{"compound": "Mo2TiNbSi4", "space_group": "Pm", "method": "r2SCAN", "electronic density of states near the Fermi level (within about 0.2 eV) [states/eV per atom]": 0.498}
{"compound": "SnNiCuAgTe4", "space_group": "I-4", "method": "PBEsol", "electronic density of states near the Fermi level (within about 0.2 eV) [states/eV per atom]": 0.633}
{"compound": "CuBaAs2", "space_group": "R-3m", "method": "PBEsol", "electronic density of states near the Fermi level (within about 0.2 eV) [states/eV per atom]": 0.574, "polarization-averaged intraband plasma energy [eV]": 4.922, "basal-plane Drude plasma energy ħω_p [eV]": 5.531, "ωp ∥ c [eV]": 3.393, "direction-averaged ρλ [10⁻¹⁶ Ω m²]": 13.11, "(ρλ)_ab [10⁻¹⁶ Ω m²]": 10.79}
{"compound": "Cu3Au-type Pt3Zn", "system": "using the CoPt3 cell parameters", "method": "r2SCAN", "remark": "doubtful", "electronic density of states near the Fermi level (within about 0.2 eV) [states/eV per atom]": 0.880, "avg. Fermi velocity vF [10⁵ m/s]": 4.219}
{"compound": "RhIrTi4", "space_group": "P4/mmm", "method": "vdW-DF2", "electronic density of states near the Fermi level (within about 0.2 eV) [states/eV per atom]": 0.496}
{"compound": "AlNiWTi", "space_group": "F-43m", "method": "PBEsol", "electronic density of states near the Fermi level (within about 0.2 eV) [states/eV per atom]": 1.233, "avg. Fermi velocity vF [10⁵ m/s]": 2.248, "arithmetic mean of the Voigt and Reuss shear moduli [GPa]": 49.61, "VRH Young's modulus [GPa]": 136.3, "single-crystal elastic constant C11 [GPa]": 225.5, "single-crystal elastic constant C12 [GPa]": 157.0}
{"compound": "AlMgBa", "space_group": "I4/mmm", "system": "+2% [110] uniaxial strain, lateral dimensions fixed", "method": "HSEsol", "electronic density of states near the Fermi level (within about 0.2 eV) [states/eV per atom]": 0.572, "energy relative to the unstrained structure [meV atom⁻¹]": 2.201, "axial stress under uniaxial loading (tensile positive) [GPa]": 1.055}
{"compound": "CaAg2", "space_group": "Imma", "system": "-3% biaxial strain in the (010) plane", "method": "r²SCAN+D3(BJ)-ATM", "electronic density of states near the Fermi level (within about 0.2 eV) [states/eV per atom]": 0.372, "energy relative to the unstrained structure [meV atom⁻¹]": 17.83, "average in-plane stress (σxx + σyy)/2 (tensile > 0) [GPa]": -4.363}
{"compound": "Mo2Ti2C3", "space_group": "I4/mmm", "method": "PBEsol", "electronic density of states near the Fermi level (within about 0.2 eV) [states/eV per atom]": 0.528, "arithmetic mean of the Voigt and Reuss shear moduli [GPa]": 154.2, "VRH Young's modulus [GPa]": 387.2, "single-crystal elastic constant C11 [GPa]": 583.5, "single-crystal elastic constant C12 [GPa]": 136.0, "single-crystal elastic constant C13 [GPa]": 118.5}
{"compound": "MgPd2Hf", "space_group": "P6_3/mmc", "method": "HISS", "electronic density of states near the Fermi level (within about 0.2 eV) [states/eV per atom]": 0.507}
{"compound": "In3Ru2Ti3", "space_group": "P-62m", "method": "r²SCAN+D3(BJ)+SOC", "electronic density of states near the Fermi level (within about 0.2 eV) [states/eV per atom]": 0.709}
{"compound": "In3BN2P2", "space_group": "P-4m2", "method": "HSE06", "electronic density of states near the Fermi level (within about 0.2 eV) [states/eV per atom]": 0.058}
{"compound": "Mo3SSe2Te3", "space_group": "P3m1", "method": "LDA", "electronic density of states near the Fermi level (within about 0.2 eV) [states/eV per atom]": 0.429}
{"compound": "Zn2Mg3Au", "space_group": "Amm2", "method": "PBEsol+D3(BJ)", "electronic density of states near the Fermi level (within about 0.2 eV) [states/eV per atom]": 0.228}
{"compound": "AuAg2", "space_group": "I4/mmm", "system": "(001) biaxial strain, ε = +3%", "method": "r2SCAN", "electronic density of states near the Fermi level (within about 0.2 eV) [states/eV per atom]": 0.254, "avg. Fermi velocity vF [10⁵ m/s]": 12.46, "average in-plane stress (σxx + σyy)/2 (tensile > 0) [GPa]": 1.402}
{"compound": "Mo3TiTa", "space_group": "I4mm", "method": "LAK", "electronic density of states near the Fermi level (within about 0.2 eV) [states/eV per atom]": 0.984}
{"compound": "hexagonal diamond Sn", "space_group": "P63/mmc", "system": "-1.5% biaxial strain in the (0001) plane, other dimensions held", "method": "LDA", "electronic density of states near the Fermi level (within about 0.2 eV) [states/eV per atom]": 0.068}
{"compound": "Ag4SrSb2", "space_group": "R-3m", "system": "+1% strain applied along the [11-20] axis", "method": "SCAN+rVV10", "electronic density of states near the Fermi level (within about 0.2 eV) [states/eV per atom]": 0.137}
{"compound": "Cu6PdRh", "space_group": "P4/mmm", "system": "using the RhNiCu6 cell parameters", "method": "HISS", "remark": "doubtful", "electronic density of states near the Fermi level (within about 0.2 eV) [states/eV per atom]": 0.302}
{"compound": "NiRuCaSi2", "space_group": "I-4m2", "method": "LDA", "electronic density of states near the Fermi level (within about 0.2 eV) [states/eV per atom]": 0.370}
{"compound": "IrMn3Sc2", "space_group": "R-3m", "method": "LDA", "electronic density of states near the Fermi level (within about 0.2 eV) [states/eV per atom]": 1.286, "largest single-site spin moment (m_max) [Bohr magnetons]": 0.002}
{"compound": "molybdenum mononitride", "space_group": "P6_3/mmc", "system": "pressurized to 6 GPa", "method": "TPSS", "electronic density of states near the Fermi level (within about 0.2 eV) [states/eV per atom]": 0.374}
{"compound": "ruthenium sesquisilicide", "space_group": "P-3m1", "method": "OFR2", "electronic density of states near the Fermi level (within about 0.2 eV) [states/eV per atom]": 0.525}
{"compound": "MoZrC2", "space_group": "P6_3/mmc", "method": "r²SCAN+SOC", "electronic density of states near the Fermi level (within about 0.2 eV) [states/eV per atom]": 0.033}
{"compound": "CuFeO", "space_group": "P4/nmm", "method": "LDA+U", "remark": "not the ground state", "electronic density of states near the Fermi level (within about 0.2 eV) [states/eV per atom]": 0.449, "spin polarization P close to the Fermi level [%]": -56.06, "largest single-site spin moment (m_max) [Bohr magnetons]": 3.746}
{"compound": "B2 iron monosilicide", "method": "optB88-vdW", "remark": "doubtful", "electronic density of states near the Fermi level (within about 0.2 eV) [states/eV per atom]": 0.308}
{"compound": "AlGaPdRu", "space_group": "F-43m", "method": "LDA", "electronic density of states near the Fermi level (within about 0.2 eV) [states/eV per atom]": 0.371, "avg. Fermi velocity vF [10⁵ m/s]": 4.952}
{"compound": "TaNbW6", "space_group": "P4/mmm", "method": "HSE06", "electronic density of states near the Fermi level (within about 0.2 eV) [states/eV per atom]": 0.300, "arithmetic mean of the Voigt and Reuss shear moduli [GPa]": 128.7, "VRH Young's modulus [GPa]": 337.3, "single-crystal elastic constant C11 [GPa]": 461.7, "single-crystal elastic constant C12 [GPa]": 243.6, "single-crystal elastic constant C13 [GPa]": 187.9}
{"compound": "WPd3Se5", "space_group": "R3", "method": "PBEsol", "electronic density of states near the Fermi level (within about 0.2 eV) [states/eV per atom]": 0.474, "arithmetic mean of the Voigt and Reuss shear moduli [GPa]": 19.53, "VRH Young's modulus [GPa]": 54.98, "single-crystal elastic constant C11 [GPa]": 147.4, "single-crystal elastic constant C12 [GPa]": 88.22, "single-crystal elastic constant C13 [GPa]": 72.30}
{"compound": "cubic tantalum carbide", "system": "+4.5% strain applied along the [110] axis", "method": "PBEsol", "electronic density of states near the Fermi level (within about 0.2 eV) [states/eV per atom]": 0.318, "avg. Fermi velocity vF [10⁵ m/s]": 9.288, "polarization-averaged intraband plasma energy [eV]": 8.164, "direction-averaged ρλ [10⁻¹⁶ Ω m²]": 7.019, "axial stress under uniaxial loading (tensile positive) [GPa]": 20.31, "experiment": "unstrained TaC (Fm-3m): plasma energy = 7.9 eV (fit to optical phase data)"}
{"compound": "ε-FeSi-type nickel monosilicide", "system": "+2.4% strain applied along the [001] axis", "method": "vdW-DF2", "electronic density of states near the Fermi level (within about 0.2 eV) [states/eV per atom]": 0.385, "energy relative to the unstrained structure [meV atom⁻¹]": 1.084, "axial stress under uniaxial loading (tensile positive) [GPa]": 0.838}
{"compound": "Sc6O", "space_group": "P-31m", "method": "PBEsol", "electronic density of states near the Fermi level (within about 0.2 eV) [states/eV per atom]": 1.476, "arithmetic mean of the Voigt and Reuss shear moduli [GPa]": 42.21, "VRH Young's modulus [GPa]": 105.9, "single-crystal elastic constant C11 [GPa]": 131.6, "single-crystal elastic constant C12 [GPa]": 48.48, "single-crystal elastic constant C13 [GPa]": 37.89}